Calculated properties

Task: estimate the r²SCAN result for Ag3CuSe2 (Ibam) (remark: doubtful).
Answer: reciprocal of the direction-averaged inverse hole effective mass 1.024 m_e

Task: estimate the GFN1-xTB (tight binding) result for monoclinic Pb₅Se₅S (C2/m).
Answer: cell volume per atom 26.2 Å3/atom

Q: What does HSE06+D3(BJ) give for orthorhombic C₃H₅N₃O₈ (Cmc2₁) (-0.5% biaxial strain in the (001) plane) (remark: doubtful)?
A: The effective mass of electrons is 5.99 m_e.

Task: estimate the WC result for Mg2RhAl3 (R-3m) (at 10 GPa).
Answer: calculated energy band gap 0.00 eV

Q: What does PET-MAD-S 1.6 (machine-learned potential) give for orthorhombic AuNb₆Ti (Amm2)?
A: The lowest q = 0 optical phonon frequency ν_opt (minus sign if imaginary) is 93.71 cm⁻¹.

Task: estimate the r²SCAN result for orthorhombic CuGe (Immm).
Answer: calculated energy band gap 0.00 eV

Task: estimate the r²SCAN result for PdRu7Ge4 (P-3m1).
Answer: density of states N(E) averaged over approximately EF ± 0.4 eV 0.621 states/eV per atom, spin polarization ratio near the Fermi energy -12.29 % and largest local spin magnetic moment μ_spin 1.319 μB

As measured, Ca2PN3 (Cmce) has a = 5.191, b = 10.316, c = 11.289 Å (powder X-ray diffraction, on the paper's own axes).
Q: What does r²SCAN give for orthorhombic Ca₂PN₃ (Cmce)?
A: The a-axis lattice constant is 5.184 angstrom, the b lattice parameter is 10.32 angstrom, the unit cell dimension c is 11.27 angstrom, the ρ_calc is 3.374 g/cm³ and the mean NN distance is 1.903 angstrom.

Task: estimate the r²SCAN+rVV10 result for trigonal AuPd₂Te₆ (P-31m) (-1.2% biaxial strain in the (0001) plane) (remark: doubtful).
Answer: density of states N(E) averaged over approximately EF ± 0.2 eV 0.492 states/eV per atom

Task: estimate the MACE-MPA-0 (machine-learned potential) result for CoPt2Pd5 (I4/mmm) (remark: without LO-TO splitting).
Answer: maximum zone-center phonon frequency (no LO-TO splitting) 206 cm⁻¹

Task: estimate the optB88-vdW result for tetragonal SnInCu (P4mm).
Answer: cell volume per atom 21.8 Å3/atom

Task: estimate the r²SCAN+rVV10 result for trigonal TaZrTiSe₆ (P3m1) (+3% biaxial strain in the (0001) plane, other dimensions held).
Answer: density of states N(E) averaged over approximately EF ± 0.2 eV 0.407 states/eV per atom, elastic strain energy 18.75 meV atom⁻¹ and mean in-plane stress (negative in compression) 4.075 GPa